GeSi5 (Imm2) / PBEsol / bulk modulus: 90 GPa
Li4ScNbN4 (P2/m) / PBEsol / lattice parameter along the a axis: 5.387 Å / lattice parameter b: 3.169 Å / length of lattice vector c: 5.496 Å / density: 3.924 g/cm3 / mean NN distance: 2.027 Å / angle between the a and c axes of the conventional cell: 90.25 degrees
NbMoN2 (Pmm2), (001)-plane biaxial strain: -3.6% / optB88-vdW / near-Fermi-level density of states (DOS, window half-width ≈ 0.2 eV): 0.391 states/eV per atom / strain-induced change in total energy: 68.93 meV atom⁻¹ / direction-averaged in-plane stress σ_ip (positive for tension): -30.06 GPa
Ce2TeS (P4/mmm) / PET-OMat-S (machine-learned potential) / arithmetic mean of the Voigt and Reuss shear moduli: 27.79 GPa / Young's modulus (Voigt–Reuss–Hill average): 69.38 GPa / elastic stiffness constant C11: 84.85 GPa / elastic stiffness constant C12: 58.05 GPa / elastic stiffness constant C13: -3.54 GPa / elastic stiffness constant C33: 142.1 GPa
BaPbZr2S6 (P4/mmm) / PBEsol / V/N: 24.4 A^3/atom
CuI (P3m1), (0001)-plane biaxial strain: -2% / LDA / calculated energy band gap: 1.39 eV [experiment: unstrained CuI (γ, F-43m): band gap 3.1 eV (direct)]
Pr2CuO4 (I4/mmm), -3% strain applied along the [100] axis / PBEsol (remark: doubtful: the reference from which the result counts may be unsound) / strain-induced change in total energy: 5.731 meV atom⁻¹
Ba2N (R-3m) / PBEsol / density: 4.751 g/cm3 / mean NN distance: 2.720 Å / lattice parameter along the a axis: 3.947 Å / length of lattice vector c: 22.44 Å / average of the 3 shortest interatomic distances from the Ba site: 2.720 Å [experiment: a = 4.029, c = 22.425 Å (293 K, diffraction)]
Ga2Al2SbAs3 (Cm) / PBE / V/N: 25.1 A^3/atom
rhombohedral BaTiO3 / MACE-MPA-0+D3(BJ) (machine-learned potential) / E − E(Pm-3m): -6.86 meV atom⁻¹
InAlBN3 (P3m1) / r2SCAN (remark: without LO-TO splitting) / highest optical phonon frequency at Γ: 1112 cm-1
InAlO3 (R32), (10-10)-plane biaxial strain: +2% / PET-MAD-S 1.6 (machine-learned potential) / V/N: 10.8 A^3/atom
TaMoCo6 (P-6m2) / LDA (remark: doubtful: it includes the strain energy of another functional's geometry) / enthalpy of formation: -0.25 eV atom⁻¹
pyrochlore Lu2Ti2O7 (Fd-3m) / PBEsol / bulk modulus: 205 GPa
spinel V3O4, (001)-plane biaxial strain: -2.4% / PBEsol / calculated energy band gap: 0.00 eV
MnZnO2 (P3m1), spins alternating (10-11) planes / PBE+U (remark: doubtful: it includes the strain energy of another functional's geometry) / energy relative to the FM-initialized state: -10.41 meV per Mn atom